At the HSE06 level, NbRu (P4/nmm) shows an electronic density of states near the Fermi level (within about 0.2 eV) of 0.533 states/eV per atom and a ⟨vF⟩ of 5.122 10⁵ m/s. At the r2SCAN+SOC level, CuHf2NZr (P4/mmm) (lattice parameters set to Hf2ZrAgN values) shows an electronic density of states near the Fermi level (within about 0.2 eV) of 0.437 states/eV per atom. At the optB86b-vdW level, Zr3Sn (Pmmn) shows an electronic density of states near the Fermi level (within about 0.2 eV) of 0.866 states/eV per atom. At the optPBE-vdW level, GePdSe4 (P2/m) shows an electronic density of states near the Fermi level (within about 0.2 eV) of 0.208 states/eV per atom. According to r2SCAN+D3(BJ), CaLa (R-3m) has an electronic density of states near the Fermi level (within about 0.2 eV) of 1.731 states/eV per atom and a ⟨vF⟩ of 2.824 10⁵ m/s. At the LAK level, triiron aluminide (Fm-3m) shows an electronic density of states near the Fermi level (within about 0.2 eV) of 0.868 states/eV per atom, a ⟨vF⟩ of 3.199 10⁵ m/s, a DOS spin polarization near EF of -66.38 % and a maximum spin magnetic moment on a single atom of 2.897 μB. As measured, Fe3Al (Fm-3m) has an ordered moment of 2.2 μB (for Fe, Fe_I site with eight Fe neighbours, ordered compound). According to HSE06, WMoRhRu (Pmmm) has an electronic density of states near the Fermi level (within about 0.2 eV) of 0.605 states/eV per atom, a ⟨vF⟩ of 6.842 10⁵ m/s, a modulus of rigidity (Hill average) of 168.9 GPa, an E_Hill of 432.1 GPa, a Hill-averaged Poisson ratio of 0.279 and a longitudinal sound velocity vl (polycrystalline) of 6.280 km s⁻¹. According to r2SCAN+rVV10, tetragonal diiron boride (I4/mcm) has an electronic density of states near the Fermi level (within about 0.2 eV) of 0.471 states/eV per atom, a DOS spin polarization near EF of -52.21 % and a maximum spin magnetic moment on a single atom of 2.440 μB. In the lab, it shows an ordered moment of 1.9 μB (tetragonal CuAl2-type, for Fe). At the r²SCAN level, Al3IrLa (I4mm) (lattice parameters set to LaIrGa3 values) shows an electronic density of states near the Fermi level (within about 0.2 eV) of 0.596 states/eV per atom. At the OFR2 level, Mo3TaTi2 (Cmmm) (+2% uniaxial deformation along [100], cell otherwise fixed) shows an electronic density of states near the Fermi level (within about 0.2 eV) of 1.515 states/eV per atom, a strain energy of 4.297 meV per atom and a uniaxial stress (+ tensile, − compressive) of 4.855 GPa. According to WC, WFe2Ni (P4/mmm) (at 2.5 GPa) has an electronic density of states near the Fermi level (within about 0.2 eV) of 0.735 states/eV per atom, a ⟨vF⟩ of 2.842 10⁵ m/s, a DOS spin polarization near EF of -46.57 % and a maximum spin magnetic moment on a single atom of 1.096 μB. According to LDA, CrTa2V2W (P4mm) has an electronic density of states near the Fermi level (within about 0.2 eV) of 1.075 states/eV per atom. At the WC level, Ga2OSc6 (Fm-3m) (remark: doubtful: the average over energy may be far from the value at the Fermi level itself, and can even change the other way) shows an electronic density of states near the Fermi level (within about 0.2 eV) of 1.050 states/eV per atom. At the PBEsol+SOC level, Al3Co4W (I4/mmm) (lattice parameters set to WRu4Al3 values) shows an electronic density of states near the Fermi level (within about 0.2 eV) of 0.417 states/eV per atom, a maximum spin magnetic moment on a single atom of 0.807 μB and a largest orbital moment magnitude on any atom of 0.042 μB. At the r²SCAN level, CrMn2Ta2Ti (C2/m) (lattice parameters set to Ta2CrMn2Co values) shows an electronic density of states near the Fermi level (within about 0.2 eV) of 0.851 states/eV per atom. At the r²SCAN level, ordered IrIn0.5Ga0.5 (P4/mmm) shows an electronic density of states near the Fermi level (within about 0.2 eV) of 0.308 states/eV per atom, a ⟨vF⟩ of 7.824 10⁵ m/s, a direction-averaged Drude plasma frequency of 6.239 eV, an unscreened plasma energy in the basal plane of 5.851 eV, an ωp ∥ c of 6.949 eV and a direction-averaged ρλ of 11.81 10⁻¹⁶ Ω m². According to r2SCAN+D3(BJ)-ATM, NbTa2W3 (Cmmm) has an electronic density of states near the Fermi level (within about 0.2 eV) of 0.730 states/eV per atom. At the GGA-PBEsol level, CuMgZnZr (F-43m) shows an electronic density of states near the Fermi level (within about 0.2 eV) of 0.410 states/eV per atom, a ⟨vF⟩ of 5.988 10⁵ m/s, a modulus of rigidity (Hill average) of 53.31 GPa, an E_Hill of 136.2 GPa, an elastic constant C11 of 145.8 GPa and an elastic constant C12 of 80.04 GPa. According to HSE06, tantalum (Im-3m) has an electronic density of states near the Fermi level (within about 0.2 eV) of 1.059 states/eV per atom and a ⟨vF⟩ of 7.140 10⁵ m/s. According to r2SCAN+rVV10, aluminum telluride (R-3m) has an electronic density of states near the Fermi level (within about 0.2 eV) of 0.192 states/eV per atom. According to r²SCAN, ordered Si0.5Ge0.25Sn0.25 (P3m1) (-1% equibiaxial strain in (10-10)) has an electronic density of states near the Fermi level (within about 0.2 eV) of 0.078 states/eV per atom, a strain energy of 2.543 meV per atom and a direction-averaged in-plane stress σip (positive for tension) of -1.684 GPa. At the GGA-PBEsol level, Ti2TaNb3 (P3m1) shows an electronic density of states near the Fermi level (within about 0.2 eV) of 1.449 states/eV per atom, a modulus of rigidity (Hill average) of 39.35 GPa, an E_Hill of 109.2 GPa, an elastic constant C11 of 212.1 GPa, an elastic constant C12 of 152.3 GPa and an elastic constant C13 of 121.6 GPa. At the optB86b-vdW level, C4TiW3 (Cmmm) shows an electronic density of states near the Fermi level (within about 0.2 eV) of 0.442 states/eV per atom. According to r2SCAN+SOC, Ag2AlAu2 (I4/mmm) has an electronic density of states near the Fermi level (within about 0.2 eV) of 0.253 states/eV per atom. According to HSE06, RuW2N3 (Cm) (on the lattice of TiW2N3) has an electronic density of states near the Fermi level (within about 0.2 eV) of 0.330 states/eV per atom. At the WC level, Ge2Ni3Pt (P4mm) shows an electronic density of states near the Fermi level (within about 0.2 eV) of 0.235 states/eV per atom. According to HSE06, HfP2Sn3Zr4 (Fmmm) has an electronic density of states near the Fermi level (within about 0.2 eV) of 0.631 states/eV per atom. According to optB86b-vdW, Au2Hf3 (I4/mmm) has an electronic density of states near the Fermi level (within about 0.2 eV) of 1.042 states/eV per atom. At the GGA-PBEsol level, ScWV4 (F-43m) (remark: doubtful: the average over energy may be far from the value at the Fermi level itself, and can even change the other way) shows an electronic density of states near the Fermi level (within about 0.2 eV) of 1.838 states/eV per atom. At the r²SCAN level, TiTa3Si2 (Fmm2) (+1.5% biaxial strain in the (001) plane) shows an electronic density of states near the Fermi level (within about 0.2 eV) of 0.575 states/eV per atom, a strain energy of 9.190 meV per atom and a direction-averaged in-plane stress σip (positive for tension) of 5.985 GPa. According to MS2, ZnCu2 (Fd-3m) has an electronic density of states near the Fermi level (within about 0.2 eV) of 0.376 states/eV per atom. At the GGA-PBEsol level, ScAu2Sn (P4/mmm) shows an electronic density of states near the Fermi level (within about 0.2 eV) of 0.532 states/eV per atom, a ⟨vF⟩ of 6.717 10⁵ m/s, a modulus of rigidity (Hill average) of 34.65 GPa, an E_Hill of 94.37 GPa, an elastic constant C11 of 150.5 GPa and an elastic constant C12 of 79.34 GPa.